Relaxed structures from a DFT study of Ni on Bi's site in Bi2Te3 (R-3m)

They can include metastable forms and reference structures, such as a clean host or a free molecule. Learned potentials proposed many of the starting structures, and made any amorphous part.

A periodic cell (Bi19NiTe30, net moment 3 μB), relaxed in DD-RSH-CAM with forces of up to 0.12 eV/Å left:
50
Lattice="-10.9873 3.8061 0 -2.1975 6.3435 -10.4599 -2.1975 -8.8809 -10.4599" pbc="T T T"
Bi -8.741 0.02 -18.855
Bi -13.171 -0.011 -18.834
Te -10.968 -1.29 -17.121
Te -6.576 -1.287 -17.114
Te -13.178 2.508 -17.132
Te -13.174 -2.516 -14.261
Te -8.759 -2.506 -14.256
Te -4.369 -2.49 -14.275
Te -6.582 1.325 -14.279
Te -10.946 1.286 -14.229
Te -13.186 5.109 -14.243
Te -8.803 5.117 -14.242
Bi -10.994 -3.797 -12.504
Bi -6.566 -3.785 -12.504
Bi -13.164 -0.011 -12.532
Bi -8.77 0.011 -12.547
Bi -4.407 0.014 -12.522
Bi -6.642 3.837 -12.496
Bi -13.208 7.635 -12.497
Bi -11.03 3.832 -12.448
Te -8.782 -5.07 -10.46
Te -10.971 -1.264 -10.485
Te -8.788 2.562 -10.464
Te -10.99 6.348 -10.471
Te -6.595 6.337 -10.462
Te -2.199 6.332 -10.471
Te -4.385 -4.89 -10.352
Te -6.445 -1.334 -10.357
Te -2.243 -1.266 -10.436
Te -4.413 2.537 -10.448
Ni -4.475 -2.575 -8.533
Bi -2.185 -6.304 -8.42
Bi -8.719 -2.551 -8.391
Bi -11.047 1.25 -8.407
Bi -6.584 1.196 -8.374
Bi -2.252 1.2 -8.391
Bi -8.782 5.043 -8.378
Bi -4.382 5.048 -8.371
Te -2.4 -3.728 -6.888
Te -6.45 -3.767 -6.829
Te -4.422 -0.254 -6.835
Te -11.019 3.748 -6.653
Te -8.825 -0.052 -6.641
Te -6.602 3.758 -6.636
Te -2.206 3.76 -6.649
Te -2.211 -1.182 -3.779
Te -8.784 2.573 -3.799
Te -4.38 2.588 -3.798
Bi -6.607 1.287 -2.04
Bi -2.214 1.304 -2.048
